Q: What does DFT (PBEsol) give for TiNb2C2 (R-3m)?
A: The calculated band gap is 0.00 eV.

Q: What does HSE06 hybrid DFT give for Si<sub>6</sub>CSn<sub>2</sub>Ge<sub>3</sub> (#5)?
A: The calculated band gap is 0.42 eV.

Q: What does HSE12s give for GeS2 (Fdd2)?
A: The calculated band gap is 3.68 eV.
In experiments on GeS2 (amorphous), the optical gap is 3.07 eV.

Task: estimate the OFR2 result for Zr<sub>3</sub>Au intermetallic (#123).
Answer: calculated band gap 0.00 eV
In the lab, Zr3Au (Pm-3n) shows a band gap of 0 eV (a metal, no gap).

Task: estimate the HSE06 hybrid DFT result for Sn<sub>6</sub>SiS<sub>2</sub>O<sub>6</sub> (#160).
Answer: calculated band gap 2.29 eV

Task: estimate the DD-RSH-CAM result for Ca2CdO3 (P-3m1).
Answer: calculated band gap 4.93 eV

Q: What does HSE06 hybrid DFT give for baddeleyite (ZrO<sub>2</sub>) (-1.2% uniaxial strain along [010])?
A: The calculated band gap is 5.28 eV.
Experimentally, unstrained ZrO2 (P21/c) has a band gap of 5.5 eV.

Task: estimate the DFT (PBEsol) result for SiO<sub>2</sub> (#20) (+4.5% uniaxial strain along [001], other dimensions held).
Answer: calculated band gap 5.50 eV
Experimentally, unstrained SiO2 (quartz, P3121) has a band gap of 9.0 eV (approximate).